First-principles data

| Compound | Symmetry | Functional | Volume [Å³/atom] | measured |
|---|---|---|---|---|
| USi2 | I41/amd | r2SCAN+rVV10 | 18.5 | volume = 18.14 Å³/atom (diffraction) |
| wurtzite MgTe | P63mc | r2SCAN meta-GGA | 33.8 | volume = 33.00 Å³/atom (diffraction) |
| hexagonal B$_2$Tb | P6/mmm, hexagonal | vdW-DF-cx | 12.1 | volume = 12.20 Å³/atom (diffraction) |
| trigonal Bi$_4$GeTe$_7$ | P$\bar{3}$m1, trigonal | vdW-DF2 | 38.6 | - |